Simulation summary

According to mBEEF, orthorhombic Al6P5As (C222) has a computed widest gap near the Fermi level of 2.057 eV and a computed gap between filled and empty levels of 2.057 eV.
According to DFT (PBEsol), the Cs_Ba defect in orthorhombic Ba2Se3 (Cmc2_1) (1 of 12 replaced) has a computed widest gap near the Fermi level of 0.779 eV and a computed gap between filled and empty levels of 0.000 eV.
At the r²SCANh level, the Mn_V defect (site 1 of 3) in monoclinic BaV3O8 (P2_1/m) (1 of 12 replaced) (remark: doubtful) shows a computed widest gap near the Fermi level of 0.817 eV.
According to HSE06 hybrid DFT, rhombohedral Ba2PI (R-3m) has a computed widest gap near the Fermi level of 2.042 eV and a computed gap between filled and empty levels of 2.042 eV.
According to Hartree-Fock, the C_N defect (site 3 of 7) in monoclinic YSc5InN7 (Cm) (1 of 28 replaced) (remark: doubtful: a missing or small moment may come from starting with too little spin, or none) has a computed widest gap near the Fermi level of 6.259 eV and a computed gap between filled and empty levels of 0.000 eV.
According to HSE06 hybrid DFT, the Ti_Ge defect in orthorhombic MgGeN2 (1 of 8 replaced) has a computed widest gap near the Fermi level of 4.411 eV and a computed gap between filled and empty levels of 4.411 eV. As measured, MgGeN2 (Pna21) has a band gap of 4.28 eV (film, optical transmittance).
At the r²SCAN+D3(BJ) level, Se substituting for Cl (2-fold site) in NbCl3I (C2/m) (1 in 18) (remark: doubtful: the run may have ended in a false, metastable or unconverged electronic or spin state) shows a computed widest gap near the Fermi level of 0.957 eV and a computed gap between filled and empty levels of 0.000 eV.
According to HSE06 hybrid DFT, chalcopyrite CuAlS2 (I-42d) has a computed widest gap near the Fermi level of 3.198 eV and a computed gap between filled and empty levels of 3.198 eV. When CuAlS2 (I-42d) is measured, the band gap is 3.35 eV (chalcopyrite).
According to PBE0, the P_O defect (site 4 of 11) in triclinic Ca5Ge3O11 (P-1) (1 of 22 replaced) (remark: doubtful) has a computed widest gap near the Fermi level of 2.603 eV.
At the HSE06 hybrid DFT level, the neutral V_Ga defect (site 3 of 3) in rhombohedral ordered In0.4Ga0.6P0.6As0.4 (R3m) (simulation box of 40 atoms) (remark: doubtful: the run may have ended in a false, metastable or unconverged electronic or spin state) shows a computed widest gap near the Fermi level of 0.945 eV and a computed gap between filled and empty levels of 0.000 eV.
According to BEEF-vdW, GaAl3As4 (P3m1) has a computed widest gap near the Fermi level of 1.182 eV and a computed gap between filled and empty levels of 1.182 eV. Experimentally, Ga0.25Al0.75As (alloy, F-43m) has a band gap of 2.0 eV (300 K, indirect, Schottky barrier photoresponse).
According to r2SCAN meta-GGA, monoclinic Sr3GaSb3 (P2_1/c) has a computed widest gap near the Fermi level of 0.595 eV and a computed gap between filled and empty levels of 0.595 eV.